When Si2GeO6 (C222) (+1% biaxial strain in the (100) plane) is calculated with rigid-ion Morse (force field), the atomic volume is 15.0 Å³ per atom. We ran LDA on bcc Fe (Im-3m, no. 229) and found that its magnetic moment is 2.06 Bohr magnetons per atom. In the lab, Fe (Im-3m) shows a saturation moment per atom of 2.2 μB (bcc). When 1T-NiTe<sub>2</sub> ((0001) biaxial strain, ε = -1%) is calculated with LDA (remark: without LO-TO splitting), the highest phonon wavenumber at q = 0 (without LO–TO splitting) is 230 cm-1. We ran PET-OMAD-S (machine-learned potential) on ordered Sn<sub>0.2</sub>Si<sub>0.3</sub>Ge<sub>0.5</sub> (R3m, no. 160) and found that its atomic volume is 24.0 Å³ per atom. We ran LDA on ε-HFeO<sub>2</sub> (Pmn2<sub>1</sub>, no. 31) and found that its average DOS within approximately ±0.2 eV of the Fermi level is 1.064 states/eV per atom, its degree of spin polarisation around E<sub>F</sub> is -52.41 % and its max. atomic spin moment m<sub>s</sub> is 2.897 μB. In experiments on HFeO2 (goethite, Pnma), the ordered moment is 3.8 μB (for Fe). We ran PBE on Hf<sub>2</sub>CN (P4/mmm, no. 123) ((100) biaxial strain, ε<sub>∥</sub> = +3%, ε<sub>⊥</sub> = 0) (remark: doubtful) and found that its total energy per atom referenced to zero strain is 39.82 meV per atom. We ran LDA on manganese telluride (MnTe) (P6<sub>3</sub>/mmc, no. 194) (2 GPa) (remark: doubtful) and found that its average DOS within approximately ±0.2 eV of the Fermi level is 0.315 states/eV per atom. We ran PBEsol on cadmium zinc telluride (Cd<sub>2</sub>ZnTe<sub>3</sub>) (Cmc2<sub>1</sub>, no. 36) ((010) biaxial strain, ε = +1%) and found that its electron band mass is 0.06 m_e.